DFT results

GLLB-SC predicts that ordered Mg0.75Zn0.25SiAs2 (P1) has a mean electron effective mass of 0.19 m_e.
r2SCAN+D3(BJ)-ATM predicts that HfPt2Te6 (C2/m) has a computed band gap of 0.00 eV.
PBEsol predicts that zinc blende InSb (-1.2% uniaxial strain along [111]) has an energy relative to the unstrained cell of 0.946 meV/atom and a uniaxial stress, positive in tension of -0.757 GPa.
PET-OMat-S (machine-learned potential) gives NbW6 (Fmmm) (-1% uniaxial strain along [001]) a volume of 16.4 Å³/atom.
PBEsol gives WSiC2 (Cm) (+0.5% uniaxial strain along [100]) a computed band gap of 0.00 eV.
LDA predicts that GaAl2N3 (P3m1) has a computed band gap of 3.06 eV. When GaAl2N3 (alloy, P63mc) is measured, the band gap is 4.87 eV (film, optical transmittance and reflectance).
PET-OMAD-S (machine-learned potential) gives zinc blende GaAs a bulk modulus of 64 GPa. Experimentally, it has a bulk modulus of 75.3 GPa (293 K).
PBE gives KNbO3 (P4mm) (-2.4% biaxial strain in the (001) plane, other dimensions held) a static dielectric constant of 83.8. In the lab, unstrained KNbO3 (Amm2) shows a static permittivity of 1000 (component associated with r42).
PBEsol predicts that Nb4V2C3N3 (P3m1) (+3% biaxial strain in the (11-20) plane, other dimensions held) has a density of states within about 0.4 eV of the Fermi level of 0.534 states/eV per atom, an energy relative to the unstrained cell of 36.74 meV/atom and a mean in-plane stress, positive in tension of 17.44 GPa.
PBEsol gives a sheet of HfPtS4 (+1% biaxial strain in its plane) an ionization energy of 6.10 eV.
PBEsol predicts that W2RhCo5 (Amm2) (+3% biaxial strain in the (100) plane) has a net magnetic moment of 0.19 μB/atom.
rSCAN gives stishovite (SiO2) (at 4 GPa) a volume of 7.7 Å³/atom. As measured, SiO2 (P42/mnm) at ambient pressure has a volume of 7.75 Å³/atom (diffraction).
PET-MAD-S 1.6 (machine-learned potential) predicts that ordered In0.5Al0.5Sb (P-4m2) has a shear modulus (Hill average) of 22.54 GPa, a Young's modulus (Hill average) of 58.17 GPa, an elastic constant C11 of 81.46 GPa, an elastic constant C12 of 21.85 GPa, an elastic constant C13 of 36.14 GPa and an elastic constant C33 of 65.63 GPa.
PBEsol gives a two-dimensional structure of ordered Zr0.5Ti0.5BiBr (remark: doubtful) a net magnetic moment of 0.00 μB/atom.
PBEsol gives Cu2CoMnO4 (I-4m2) (+1% biaxial strain in the (001) plane) a lattice constant a of 4.099 Å, a lattice constant c of 8.972 Å, a density of 6.720 g/cm³, a mean distance to the nearest neighbour of 1.977 Å, a shortest distance from Co to its first shell of neighbours of 1.931 Å and a longest distance from Co to its first shell of neighbours of 2.069 Å.
vdW-DF predicts that LiMg (P4/mmm) (on the lattice of LiBi) has a density of states within about 0.2 eV of the Fermi level of 0.462 states/eV per atom, a mean Fermi velocity of 9.218 10⁵ m/s, an elastic constant C11 of 22.48 GPa, an elastic constant C12 of -0.82 GPa, an elastic constant C13 of 7.09 GPa and an elastic constant C33 of 0.64 GPa.
PBE gives TiW (Cmmm) (+3% uniaxial strain along [010]) a computed band gap of 0.00 eV.
PBEsol predicts that ordered Ga0.75Al0.25As (Pm) (+2% biaxial strain in the (001) plane) has a volume of 23.7 Å³/atom.
PBEsol gives ordered CuIn0.5Ga0.5O2 (P2/m) an elastic Debye temperature of 395.9 K.
revPBE+D3 gives Sr2CaO3 (P-3m1) (+2.4% biaxial strain in the (0001) plane) a lowest optical phonon at the zone centre (negative if imaginary) of 97.24 cm⁻¹.
LDA gives Ta2VC3 (I4/mmm) (+1.5% biaxial strain in the (001) plane, other dimensions held) a density of states within about 0.2 eV of the Fermi level of 0.428 states/eV per atom, an energy relative to the unstrained cell of 12.75 meV/atom and a mean in-plane stress, positive in tension of 12.58 GPa.
PBE gives MgCuZnO3 (P3m1) a density of states within about 0.2 eV of the Fermi level of 0.523 states/eV per atom, a spin polarisation near the Fermi level of -40.33 % and a largest spin moment on one atom of 0.287 μB.
r2SCAN+rVV10 predicts that Li2MnCl4 (Cmmm) (on the lattice of Li2CoCl4) has a net magnetic moment of 0.71 μB/atom.
LDA predicts that CsCl-type CsH (Pm-3m) (+1.5% shear strain between [110] and [001]) (remark: doubtful) has a hole mass (harmonic mean over directions) of 0.350 m_e.